Simulation summary

| crystal | space group | system | theory | remark | result | expt. |
|---|---|---|---|---|---|---|
| V3B3C | Cmcm | - | r2SCAN-L | doubtful: it includes the strain energy of another functional's geometry | ΔE_f -0.73 eV per atom | - |
| Sr2CaTaO6 | P21/c | La substituting for Ca, 1 in 4 | vdW-DF-cx | - | density of states N(E) averaged over approximately E_F ± 0.4 eV 0.861 states/eV per atom | - |
| TiSiNbGe3 | C2 | (100) surface, 4.3 Å film | r2SCAN+SOC | - | density of states N(E) averaged over approximately E_F ± 0.2 eV 0.338 states/eV per atom | - |
| MgHg3SeTe3 | R3m | S substituting for Te (next to 1 Hg and 3 Mg), 1 in 12 | DFT-PBEsol | - | energy of substitution -0.74 eV | - |
| Y2NiAs2 | P63/mmc | - | HSE03 | - | density of states N(E) averaged over approximately E_F ± 0.2 eV 0.220 states/eV per atom | - |
| Pb3SSeTe | P21/m | (010) surface plane, 8.7 Å film | DFT-PBEsol | - | CBM depth below vacuum 3.80 eV | - |
| La2Ir3CoSi4 | P-4m2 | - | DFT-r2SCAN | - | density of states N(E) averaged over approximately E_F ± 0.4 eV 0.450 states/eV per atom | - |
| Ba2SrReO6 | C2/m | neutral native O interstitial (O_i), 30-atom cell, from the pure elements | SevenNet-0 (machine-learned potential) | - | defect formation enthalpy ΔH_f -0.39 eV | - |
| YZnPS | R-3m | - | rVV10 | - | V/N 22.3 A^3/atom | - |
| RuO2 | C2/m | - | MACE-MPA-0 (machine-learned potential) | - | V/N 11.6 A^3/atom | RuO2 (P42/mnm): volume = 10.46 Å³/atom (diffraction) |
| ordered Sc0.5In0.5N | C2/c | neutral native N interstitial (N_i), 32-atom cell | r2SCAN+D3(BJ)-ATM | - | M_tot per cell 1 Bohr magnetons; largest local magnetic moment (spin contribution) 0.195 Bohr magnetons | - |
| CdSn3Se4 | R-3m | - | PET-OMat-S (machine-learned potential) | - | wavenumber of the lowest-lying optical phonon at the Brillouin zone centre (negative if imaginary) 14.12 cm⁻¹ | - |
| K3F2Br | Immm | (100) surface plane, 8.5 Å film | r2SCAN+SOC | doubtful: it includes the strain energy of another functional's geometry | specific surface energy 0.31 J/m2 | - |
| Ag4Al7 | C2/m | (001) surface, 13.1 Å film | DFT-PBEsol | - | specific surface energy 1.17 J/m2 | - |
| TiIrPt | P63/mmc | (10-10) surface plane, 11.3 Å film | DFT-HSE06 | doubtful: it includes the strain energy of another functional's geometry | specific surface energy 2.17 J/m2 | - |
| orthorhombic Cu3AsS4 | - | - | DFT-PBEsol | - | density of states N(E) averaged over approximately E_F ± 0.4 eV 0.209 states/eV per atom | - |